| Formula | Space group | Case | Functional | Remark | Result | measured |
|---|---|---|---|---|---|---|
| Te2As2Se | - | neutral As monovacancy in a sheet, 60 atoms per supercell, pure elements as reference | r²SCAN | doubtful: the cells may differ in a second way, such as a distortion that only some of them made, so their differences needn't come from the stated change | energy of formation 1.57 eV | - |
| BaMgGe | P213 | (110) surface, 15.3 Å film | HSE | - | surface energy γ 0.59 J m⁻² | - |
| Mo2Co3RhCu2 | C222 | - | GGA-PBEsol | doubtful: it relaxed to a cell whose proportions differ from the given one's by over 8% | isotropic aggregate VP 6.273 km/s; polycrystalline transverse sound velocity 3.220 km/s; Debye temperature (elastic) 468.8 K | - |
| Zr4SnSe10 | C2/m | - | HSE06+D3 | - | theoretical lowest direct band-gap energy E_dir 1.352 eV | - |
| RbK4CuSb2 | R-3m | - | r2SCAN+D4 | - | conduction-band effective mass 0.22 m0 | - |
| InGa3As3Sb | Pm | neutral Sb-on-As antisite (next to 3 Ga and 1 In), 32-atom cell, from the pure elements | rev-vdW-DF2 | doubtful: it includes the strain energy of another functional's geometry | energy of formation 0.45 eV | - |
| AgIn3P2Se2 | P-4m2 | Cd substituting for In (next to 4 P), 1 in 12 | optB88-vdW | doubtful: it includes the strain energy of another functional's geometry | ΔE_sub 0.57 eV | - |
| Nb2MoGa2(100) surface | P4/mbm | film thickness 6.7 Å | GGA-PBEsol | - | D(E) averaged from about 0.2 eV below to about 0.2 eV above EF 0.896 states/eV per atom | - |
| BeZnS2 | Pmc21 | - | PET-OMAD-S (machine-learned potential) | - | frequency of the lowest Γ-point optical mode (negative values denote imaginary frequencies) 79.02 1/cm | - |
| Li3NbO4 | I-43m | Pb substitutional on Li, 1 out of 12 | r²SCAN | - | net spin magnetisation per cell 1 Bohr magnetons; maximum site-projected spin moment 0.403 Bohr magnetons | - |
| Mg2CuAs2O8(001) surface | P-1 | film thickness 18.6 Å | r²SCAN | - | maximum site-projected spin moment 0.700 Bohr magnetons | - |
| Y2Ru3CoSi4 | P-4m2 | neutral antisite Co on the Ru sublattice (site 3 of 3), 30 atoms per supercell, pure elements as reference | HSE | doubtful: it includes the strain energy of another functional's geometry | energy of formation 0.83 eV | - |
| IrCoNi4Al6 | I4mm | - | r²SCAN | - | D(E) averaged from about 0.4 eV below to about 0.4 eV above EF 0.469 states/eV per atom | - |
| Ti2NbTaCo4Si4 | Pmm2 | - | GGA-PBEsol | - | D(E) averaged from about 0.4 eV below to about 0.4 eV above EF 0.873 states/eV per atom | - |
| Ta2Ru3Al(110) surface | P4/mmm | film thickness 8.8 Å | optB88-vdW | doubtful | D(E) averaged from about 0.2 eV below to about 0.2 eV above EF 0.488 states/eV per atom | - |
| hexagonal Gd2O2S | P-3m1 | - | PBEsol+SOC | - | maximum site-projected spin moment 6.736 Bohr magnetons; maximum absolute site-resolved orbital moment m_orb 0.018 Bohr magnetons | ordered moment 6.78 μB (powder, for Gd, 1.8 K, magnetisation plateau above 12 T) |
| C40 NbGe2 | - | W substitutional on Nb, 1 out of 9 | PET-OMat-S (machine-learned potential) | - | ΔE_sub 1.44 eV | - |
| Sc2RhPd(110) surface | P4/mmm | film thickness 4.5 Å | r2SCAN+SOC | - | electron work function 3.57 eV | - |
| CsK2InF4 | Cm | - | SCAN | - | theoretical electronic band gap 3.55 eV | - |
| Sc6Te4S | C2/m | - | GGA-PBEsol | - | bulk modulus K 59 GPa | - |
| In4Al2N3P3 | Cm | S substitutional on P (next to 2 Al and 2 In), 1 out of 9 | GGA-PBEsol | - | D(E) averaged from about 0.4 eV below to about 0.4 eV above EF 0.085 states/eV per atom | - |
| LaCN2F | P21/m | - | GGA-PBEsol | - | theoretical lowest direct band-gap energy E_dir 3.192 eV | - |
| LaAg2Zn2 | - | slab cut parallel to the (100) plane, about 8 Å thick, orientation given in the ordered crystal's axes, with mercury in place of the outermost silver | GGA-PBEsol | - | electron work function 3.71 eV | - |
| TaWCr2 | P4/mmm | neutral N interstitial, 32-atom simulation cell | vdW-DF3-opt2 | - | D(E) averaged from about 0.4 eV below to about 0.4 eV above EF 0.654 states/eV per atom | - |
| RhCo5Ni4 | P1 | Cu substituting for Ni (site 2 of 4), 1 in 12 | GGA-PBEsol | - | D(E) averaged from about 0.4 eV below to about 0.4 eV above EF 1.215 states/eV per atom; spin polarization near the Fermi level -50.66 %; net spin magnetisation per cell 33.99 Bohr magnetons; maximum site-projected spin moment 1.741 Bohr magnetons | - |
| Sr2PtIn6 | P-3m1 | (10-10) surface, 17.1 Å film | HSEsol | doubtful | D(E) averaged from about 0.2 eV below to about 0.2 eV above EF 0.448 states/eV per atom | - |
| Mn3CrAl4B4 | Cm | - | PET-OMat-S (machine-learned potential) | - | Voigt–Reuss–Hill shear modulus 44.94 GPa; VRH-averaged elastic modulus E 123.0 GPa; maximum zone-centre vibrational frequency of the computational cell 917.5 1/cm; energy of mixing ΔE_mix (reference states: MnAlB and CrAlB, both in space group Cmmm) -1.847 meV per atom; ν (Hill average) 0.369; isotropic aggregate VP 6.898 km/s | - |
| Yb2AgAuIn4 | Amm2 | - | r²SCAN | - | theoretical density 9.872 g/cc; average nearest-neighbor distance ⟨dNN⟩ 2.899 angstrom; b-axis lattice constant 4.601 angstrom; average distance between Au and its 9 nearest neighbours 2.971 angstrom; average distance between Ag and its 9 nearest neighbours 2.971 angstrom | - |
| Y6AuAg5 | P2/m | - | GGA-PBEsol | doubtful: it relaxed to a cell whose proportions differ from the given one's by over 8% | D(E) averaged from about 0.4 eV below to about 0.4 eV above EF 0.781 states/eV per atom; Voigt–Reuss–Hill shear modulus 31.40 GPa; VRH-averaged elastic modulus E 83.24 GPa; ν (Hill average) 0.325; isotropic aggregate VP 3.973 km/s; polycrystalline transverse sound velocity 2.021 km/s | - |
| Sr2Ni2Pd4Sn | C2 | - | r²SCAN | - | average distance between Pd and its 9 nearest neighbours 2.823 angstrom; average distance between Ni and its 9 nearest neighbours 2.818 angstrom | - |
| Ir2Rh9Pt | P4/mmm | Pd substitutional on Pt, 1 out of 4 | HSE | - | D(E) averaged from about 0.4 eV below to about 0.4 eV above EF 0.910 states/eV per atom | - |
| CdHgSeTe | P3m1 | neutral Cu interstitial, 48-atom cell, from the pure elements | r²SCAN | doubtful | energy of formation 1.04 eV | - |